Formula, Space group, System, Theory, Remark, Result, experiment
Ca₂TiPbO₆ (calcium titanium lead oxide), #225, -, GGA-PBEsol, -, me* 0.38 m_0, -
Co₄GeSi₃, #146, uniaxially strained by -1% along [1-100], GGA-PBE, -, average strain perpendicular to the loading direction 0.285 %, -
AlTaSe₄ (aluminum tantalum selenide), #187, -, PBE+D3(BJ), -, mass density 6.948 g/cm³; average nearest-neighbor distance ⟨dNN⟩ 2.575 angstrom; lattice parameter along the a axis 3.467 angstrom; lattice constant c 24.05 angstrom; mean Se-site bond distance (CN = 3) 2.576 angstrom, -
AsAlNSb, #156, -, GGA-PBE, -, mean density of states in a window of roughly ±0.2 eV centred on EF 0.142 states/eV per atom, -
WSiO4, F-43m, -, MACE-MPA-0 (machine-learned potential), -, lowest q = 0 optical phonon frequency ν_opt (minus sign if imaginary) -91.51 cm⁻¹, -
B4N3P, Amm2, -, GGA-PBEsol, doubtful: the gap is so narrow that the bands may be inverted, me* 0.30 m_0, -
HfTa₅C₆ (hafnium tantalum carbide), #164, uniaxially strained by +2.4% along [0001], WC, -, mean density of states in a window of roughly ±0.4 eV centred on EF 0.300 states/eV per atom, -
IrSi (iridium silicide), #198, -, r2SCAN meta-GGA, -, volume 13.2 Å³/atom, IrSi (Pnma): volume 13.99 Å³/atom (diffraction)